Computed values

| Compound | Symmetry | Case | experiment | Method | Remark | Formation energy [eV atom⁻¹] |
|---|---|---|---|---|---|---|
| Nb8CN7 | C2/m, No. 12 | - | - | LDA | doubtful: it includes the strain energy of another functional's geometry | -1.4 |
| Nb4AsP3 | Cc | Cc order with 50% unlike pairs | - | PBE | - | -1.0 |
| Mn2Ru2O7 (manganese ruthenium oxide) | Fd-3m, No. 227 | - | - | PBE+U | - | -1.6 |
| WTeO3Se3 | Cmm2, No. 35 | - | - | PBE | doubtful: it includes the strain energy of another functional's geometry | -0.5 |
| CoPtB (cobalt platinum boride) | Ima2, No. 46 | - | - | PBEsol | - | -0.1 |
| Sr2OBr2 | Cmmm, No. 65 | - | - | WC | - | -2.6 |
| ordered Al0.2Ga0.8As | I-4, No. 82 | - | - | r2SCAN | - | -0.5 |
| ordered Zn2Sn0.5Si0.5O4 | I-4, No. 82 | - | - | r2SCAN | doubtful: it includes the strain energy of another functional's geometry | -1.9 |
| Ge2Bi2Te5 | R3m | - | Ge2Bi2Te5 (P-3m1): formation enthalpy = -210 kJ/mol (powder, 298 K, EMF of concentration cells) | rev-vdW-DF2 | - | -0.1 |
| InGaAlP3 (indium gallium aluminum phosphide) | P3m1, No. 156 | - | - | PBE | - | -0.4 |
| VCr3Si4 (vanadium chromium silicide) | R3, No. 146 | - | - | LDA | - | -0.4 |
| TiSi (titanium silicide) | Cmmm, No. 65 | started as Cmmm | TiSi (Pnma): formation enthalpy = -39.2 kcal/mol (298 K) | PBE | doubtful: it includes the strain energy of another functional's geometry | -0.5 |
| Co2Ag2AlAs (cobalt silver aluminum arsenide) | P3m1, No. 156 | - | - | optB86b-vdW | - | 0.1 |
| TaNb4C5 | C2/m | - | - | optB88-vdW | - | -0.7 |
| W2S3Se | P3m1 | - | - | PET-OMAD-S (machine-learned potential) | doubtful: it includes the strain energy of another functional's geometry | -0.8 |
| Li4CoF7 (lithium cobalt fluoride) | F-43m, No. 216 | - | - | PBE | - | -2.5 |